Computed values

PBEsol run on Ge2Sn3O10 in Cmmm finished: mean electron mass = 0.15 electron masses
GFN1-xTB (tight binding) run on cubic boron monoarsenide in No. 216 finished: bulk modulus = 158 GPa [experiment: bulk modulus = 142 GPa (cubic, single crystal)]
PBE run on Li2TaNbO6 in No. 25 finished: mean electron mass = 0.57 electron masses
PBE run on Ga3AlO6 in Cm, at 2.5 GPa finished: longest distance from Ga to its first shell of neighbours = 2.084 Å, change in volume = -1.480 %
rigid-ion Morse (force field) run on cubic strontium tin oxide finished: shear modulus (Hill average) = 92.96 GPa, Young's modulus (Hill average) = 232.5 GPa, elastic constant C11 = 288.4 GPa, elastic constant C12 = 88.63 GPa, elastic constant C44 = 88.63 GPa, Poisson's ratio (Hill average) = 0.250
HSE06 run on CdZn5S6 in P3m1, +3% biaxial strain in the (0001) plane finished: calculated band gap = 2.93 eV
GFN1-xTB (tight binding) run on WMoS4, atomically thin sheet, +2% in-plane uniaxial strain perpendicular to the shortest lattice vector finished: energy relative to the unstrained cell = 3.397 meV/atom, uniaxial stress, positive in tension = 1.758 N/m
GFN1-xTB (tight binding) run on W2SSe3 in No. 12, applied [010]–[100] shear of +1.5% (remark: doubtful) finished: mean electron mass = 0.61 electron masses
PBE run on ScInGa2O6 in No. 146, biaxially strained by +1.5% in the (0001) plane, cell otherwise fixed (remark: doubtful) finished: hole mass (harmonic mean over directions) = 2.157 m_e
PBEsol run on B2AsSb in P-4m2 finished: shear modulus (Hill average) = 103.3 GPa, Young's modulus (Hill average) = 241.1 GPa, elastic constant C11 = 269.8 GPa, elastic constant C12 = 23.00 GPa, elastic constant C13 = 67.14 GPa
LDA run on AlGaAs2 in No. 216 finished: calculated band gap = 0.71 eV
PBE+D3(BJ) run on Sn2SSe3 in P3m1, +1% biaxial strain in the (0001) plane finished: strain normal to the (0001) plane = -1.127 %
PBEsol run on LaPb2TaO6 in No. 148, R-3 ordered phase, 64% dissimilar pairs finished: energy relative to the R-3 order with 73% unlike pairs = 27.81 meV/atom
PBEsol run on La2NiTi3O10 in No. 119, +1.5% isotropic strain within the (110) plane finished: lattice constant a = 3.796 Å, lattice constant c = 26.19 Å, density = 5.636 g/cm³, mean distance to the nearest neighbour = 1.980 Å, shortest distance from O to its first shell of neighbours = 1.826 Å, longest distance from O to its first shell of neighbours = 1.957 Å
PBEsol run on Mn3Fe4Co in No. 12, uniaxially strained by +2% along [100], zero transverse strain (remark: doubtful) finished: mean distance to the nearest neighbour = 2.425 Å, shortest distance from Fe to its first shell of neighbours = 2.425 Å, longest distance from Fe to its first shell of neighbours = 2.438 Å
PBEsol run on CsNa2CuSe2 in No. 99 finished: volume = 30.4 Å³ per atom
LDA run on MnTiO3 in Imma (remark: not the ground state) finished: largest spin moment on one atom = 4.657 μB [experiment: MnTiO3 (I, R-3): ordered moment = 4.55 μB (for Mn, neutron diffraction)]
PBE run on 2H-germanium, +2.4% isotropic strain within the (0001) plane finished: lowest optical phonon at the zone centre (negative if imaginary) = 52.22 cm⁻¹
GFN1-xTB (tight binding) run on Mo3ReS8 in No. 44 (remark: doubtful: it relaxed to a cell whose proportions differ from the given one's by over 8%) finished: volume = 17.7 Å³ per atom
PBEsol run on Mo2SbS2 in No. 11 finished: lattice constant a = 6.500 Å, lattice constant b = 3.156 Å, lattice constant c = 9.347 Å, density = 6.810 g/cm³, mean distance to the nearest neighbour = 2.442 Å, β of the conventional cell = 106.1 ° [experiment: a = 6.509, b = 3.182, c = 9.355 Å (powder X-ray diffraction, on the paper's own axes)]
PBEsol run on β-MgPd3 in No. 221 finished: density = 9.581 g/cm³, mean distance to the nearest neighbour = 2.761 Å, lattice constant a = 3.905 Å, mean distance from the Pd site to its 12 nearest neighbours = 2.761 Å
PBEsol run on PbSrHf2O6 in No. 123 finished: calculated smallest direct gap = 3.181 eV
PET-MAD-S 1.6+D3(BJ) (machine-learned potential) run on rock-salt zinc monoxide in No. 225, +1% isotropic strain within the (001) plane finished: volume = 9.7 Å³ per atom [experiment: unstrained ZnO (P63mc): volume = 11.80 Å³/atom (diffraction)]
LDA run on In2PAs in P-4m2, +1% biaxial strain in the (001) plane finished: energy relative to the unstrained cell = 1.331 meV/atom, mean in-plane stress, positive in tension = 0.767 GPa